DFT results

monoclinic metaarsenious acid (Pc, monoclinic) by HSE => calculated smallest valence-to-conduction band separation at the same k-point 5.81 eV
Rb2TeSe2 (Cmc21) by r2SCAN+rVV10 => calculated smallest valence-to-conduction band separation at the same k-point 1.11 eV
monoclinic CaLu$_2$Po$_4$ (P2/m, monoclinic) by HSE => calculated smallest valence-to-conduction band separation at the same k-point 0.98 eV
tetragonal aluminium antimonate (I$\bar{4}$, tetragonal) by HSE => calculated smallest valence-to-conduction band separation at the same k-point 5.23 eV
rhombohedral LiTlO$_2$ (R$\bar{3}$m, rhombohedral) by HSE => calculated smallest valence-to-conduction band separation at the same k-point 2.18 eV
orthorhombic SrBiO$_2$Cl (Cmcm, orthorhombic) by HSE => calculated smallest valence-to-conduction band separation at the same k-point 4.59 eV [measured: band gap 3.5 eV (powder)]
cubic Sc$_3$Ga$_3$Al$_2$O$_{12}$ (Ia$\bar{3}$d, cubic) by HSE => calculated smallest valence-to-conduction band separation at the same k-point 5.79 eV
Ag2PdI4 (Cmce) by HSE => calculated smallest valence-to-conduction band separation at the same k-point 1.31 eV
tetragonal CaZn$_3$O$_4$ (I$\bar{4}$2m, tetragonal) by HSE => calculated smallest valence-to-conduction band separation at the same k-point 3.15 eV, mass density 4.76 g/cm^3
monoclinic Bi$_2$SnSe$_4$ (C2/m, monoclinic) by HSE => calculated smallest valence-to-conduction band separation at the same k-point 0.77 eV
titanite-type CaGe$_2$O$_5$ (C2/c, monoclinic) by HSE => calculated smallest valence-to-conduction band separation at the same k-point 4.75 eV
TlScSe2 (P-3m1) by HSE => calculated smallest valence-to-conduction band separation at the same k-point 2.18 eV
orthorhombic lithium aluminum diselenide (Pna2$_1$, orthorhombic) by HSE => calculated smallest valence-to-conduction band separation at the same k-point 4.17 eV [measured: band gap 3.6 eV (powder, optical band gap)]
monoclinic PtSnO$_4$ (P2/m, monoclinic) by HSE => calculated smallest valence-to-conduction band separation at the same k-point 1.54 eV
cubic RaZrO$_3$ (Pm$\bar{3}$m, cubic) by r²SCAN => calculated smallest valence-to-conduction band separation at the same k-point 3.86 eV
trigonal WMo$_2$Se$_6$ (P3m1, trigonal) by HSE => calculated smallest valence-to-conduction band separation at the same k-point 1.68 eV